Calculated properties

Crystal	Space group	System	lab value	Method	Remark	Result
rhombohedral GaNbCGe	R3m	-	-	revTPSS	-	electronic density of states near the Fermi level (within about 0.2 eV) 0.415 states/eV per atom; mean Fermi velocity ⟨v_F⟩ 6.263 10⁵ m/s
thallium iodide	-	ultrathin sheet, biaxial strain ε_∥ = +6%	-	rev-vdW-DF2	-	electron affinity 2.89 eV
demicheleite-(Br) (BiSBr)	Pnma	-1.5% biaxial strain in the (100) plane	unstrained BiSBr (Pnma): volume 26.00 Å³/atom (diffraction)	PBE+D3(BJ)	-	volume per atom 26.3 Å³ per atom
tetragonal lead titanate	P4mm	+1.6% axial strain along [001] at fixed cross-section	-	PBE0	-	computed E_gap 3.98 eV
3R-silver indium oxide	-	-	smallest direct gap 3.0 eV (3-layer polytype, powder, diffuse reflectance)	AM05	-	computed lowest direct band-gap energy E_dir 1.068 eV
monoclinic indium(III) chloride	P2_1/c	-	-	PBE0	-	computed E_gap 5.08 eV
tetragonal lanthanum aluminate	I4/mcm	+2% axial strain along [001] at fixed cross-section	unstrained LaAlO3 (amorphous): band gap 5.6 eV	DFT-PBEsol	-	computed E_gap 3.24 eV
TiZrSi2O8	I-4m2	on the lattice of HfZrSi2O8	-	DFT-PBE	doubtful	CBM effective mass 4.06 m0
tetragonal NaMn2InTe4	I-42m	uniaxially strained by +1.5% along [110]	-	DFT-PBE	-	highest spin moment of any atom 4.133 Bohr magnetons; strain energy per atom 0.545 meV atom⁻¹; σ_uniaxial (tensile > 0) 0.346 GPa
orthorhombic ordered W0.5Mo0.5N	Pmma	+2.4% (010) biaxial strain, out-of-plane dimension fixed	-	DFT-PBE	doubtful: the k-mesh, or the interpolation on it, may be too coarse	electronic density of states near the Fermi level (within about 0.2 eV) 0.490 states/eV per atom
Sr3SiSe	P3m1	at 4 GPa	-	r2SCANh	-	computed E_gap 1.22 eV
In2TeS	R-3m	-	-	SevenNet-0 (machine-learned potential)	-	volume per atom 27.3 Å³ per atom
α-quartz silica	P3_121	under biaxial strain of -1% in the (0001) plane	-	non-SCC DFTB (tight binding)	-	strain energy per atom 0.603 meV atom⁻¹; ⟨σ_∥⟩ (tension positive) -0.787 GPa
orthorhombic dicesium trisulfide	Cmc2_1	using the Cs2Se3 cell parameters	-	DFT (LDA)	-	CBM effective mass 0.66 m0
tetragonal Ba2TiSnO6	P4/mmm	-	-	DFT-r2SCAN	-	CBM effective mass 0.39 m0
orthorhombic InBPSb	Pmm2	-	-	PET-MAD-S 1.6 (machine-learned potential)	without LO-TO splitting	maximum zone-center phonon frequency (no LO-TO splitting) 751 cm^-1